## monoclinic intermetallic NbMoRu2Co2 in Cm, monoclinic, -1.5% biaxial strain in the (001) plane
r2SCAN results
maximum distance from Nb to its first-shell neighbors: 2.986 Å

## orthorhombic intermetallic Rh5Cu2 in Immm, orthorhombic, -1.2% uniaxial strain along [001]
r2SCAN results
mean atomic volume: 13 A^3/atom

## orthorhombic ordered SnSe0.5Te0.5 in Pmn21, orthorhombic, on the lattice of Ge2SeTe
r²SCAN+rVV10 results
mean nearest-neighbour (NN) spacing: 2.801 Å
average Sn-site bond length (3 nearest neighbors): 2.821 Å

## hexagonal neodymium rhodium germanide NdRh6Ge4 in P-6m2, hexagonal
r2SCAN results
crystallographic density D_x: 10.18 g/cm3
mean nearest-neighbour (NN) spacing: 2.537 Å
cell length a: 7.164 Å
c-axis lattice parameter: 3.864 Å
average Nd-site bond length (12 nearest neighbors): 3.141 Å
experiment: a = 7.144 Å (single crystal, single-crystal X-ray diffraction)

## B3AlP4 in Amm2
PBEsol results
remark: without LO-TO splitting
highest phonon wavenumber at q = 0 (without LO–TO splitting): 735 cm-1

## orthorhombic strontium peroxide in Pnma, orthorhombic, +1.6% biaxial strain in the (001) plane, other dimensions held
HSE06 results
theoretical minimum vertical band gap: 4.704 eV
median optical transition energy E_med: 11.51 eV

## 1T-vanadium disulfide in P-3m1, trigonal
rev-vdW-DF2 results
elastic stiffness constant C13: 17.19 GPa
elastic stiffness constant C33: 48.03 GPa
elastic stiffness constant C44: 19.55 GPa
isotropic Poisson ratio (VRH): 0.200

## tetragonal lead cadmium selenide Pb3CdSe4 in I4/mmm, tetragonal, at 8 GPa
HSE06 results
mean atomic volume: 25 A^3/atom

## orthorhombic copper thallium sulfide Cu3TlS6 in Cmmm, orthorhombic
r2SCAN results
mean atomic volume: 19 A^3/atom

## orthorhombic CsRb3P2Br10 in Pmm2, orthorhombic, on the lattice of CsRb3P2Cl10
r2SCAN results
K_0: 26 GPa

## monoclinic Zn6S3SeTe2 in Cm, monoclinic
PBEsol results
mean atomic volume: 22 A^3/atom

## SnSi3As4S4 in P1
rev-vdW-DF2 results
formation energy per atom: -0.3 eV atom⁻¹

## monoclinic sodium gallium chloride Na4GaCl5 in C2/m, monoclinic
HSE06 results
mean atomic volume: 24 A^3/atom

## orthorhombic manganese boride Mn3B4 in Immm, orthorhombic, -1% biaxial strain in the (010) plane
SevenNet-0 (machine-learned potential) results
mean atomic volume: 8 A^3/atom
experiment: unstrained Mn3B4 (Immm): volume 8.24 Å³/atom (diffraction)

## MnP-type palladium monosilicide, at 1.5 GPa
PBEsol results
mean atomic volume: 14 A^3/atom
experiment: PdSi (Pnma) at ambient pressure: volume 14.65 Å³/atom (diffraction)

## orthorhombic lead orthogermanate in Pnma, orthorhombic, on the lattice of Pb2SiO4
PBEsol results
directionally averaged hole effective mass (harmonic mean): 1.086 m_e